Simulation summary

With PBEsol, we obtain for a (111)-oriented simple cubic germanium surface (Pm-3m) (6.2 Å film) a distance between the film's outermost nuclei of 4.392 Å. Calculations on a (010)-oriented Cd3HgZnTe5 surface (Cm) (9.1 Å film) with r2SCAN yield a theoretical smallest direct gap of 1.707 eV. With LDA, we obtain for a freestanding sheet of orthorhombic germanium(II) sulfide (1 layer) an electron affinity of 3.65 eV. In the lab, GeS (Pnma) shows an electron affinity of 4.11 eV (photoemission ionisation energy minus band gap). Calculations on a (10-10)-oriented tin monocarbide surface (P63mc) (12.3 Å film, hydrogen-capped) with PBEsol yield an ionization energy of 4.44 eV. With PBE+D3(BJ), we obtain for WMoSe2Te2 (P3m1) a lattice constant a of 3.381 Å and a lattice constant c of 13.19 Å. Calculations on a (110)-oriented indium monoantimonide surface (4.7 Å film) with PBE yield an electron affinity of 3.77 eV. As measured, it has an electron affinity of 4.59 eV (single crystal, (110) face, photoelectric threshold minus gap). With PBEsol, we obtain for a (100)-oriented Sc5AlN6 surface (C2/m) (6.6 Å film) a mean distance to the nearest neighbour of 2.125 Å, a distance between the film's outermost nuclei of 4.306 Å and a shortest distance between two atoms of 2.090 Å. Calculations on Co3NiSi4 (R3) with PBE yield a theoretical band gap of 0.00 eV. With LDA, we obtain for a freestanding sheet of HfZrSeSO4 a formation energy of -2.58 eV per atom. With LDA, we obtain for a (11-20)-oriented Cd2SeTe surface (R3m) (4.5 Å film) a surface energy of 0.31 J/m². Calculations on Sb substituting for Se (next to 3 Mo) in TaMoS2Se2 (R3m) (1 in 8) with MACE-MPA-0 (machine-learned potential) (remark: doubtful: it includes the strain energy of another functional's geometry) yield a substitution energy of 1.54 eV. Calculations on the point defect Ni_{Pt} in PtPdSi (I-4m2) (under +3% of biaxial strain in the (001) plane, 1 in 8) with PBEsol yield a density of states within about 0.4 eV of the Fermi level of 0.375 states/eV per atom. Calculations on a (100)-oriented K2MgCl4 surface (I4/mmm) (12.3 Å film) with HSE06@PBE yield an electron affinity of 1.45 eV. With r2SCAN, we obtain for a (001)-oriented HfTa2Si6 surface (C222) (6.6 Å film) a density of states within about 0.2 eV of the Fermi level of 0.749 states/eV per atom. With PBEsol, we obtain for a (001)-oriented dicalcium cuprate surface (Immm) (6.0 Å film) a mean distance to the nearest neighbour of 2.075 Å, a distance between the film's outermost nuclei of 3.866 Å and a shortest distance between two atoms of 1.890 Å. With r2SCAN+rVV10, we obtain for a neutral Pt-on-Si antisite (6-fold site) in Pt2Si3 (P63/mmc) (30-atom cell, Si-rich) (remark: doubtful: it includes the strain energy of another functional's geometry) a formation energy of 1.56 eV.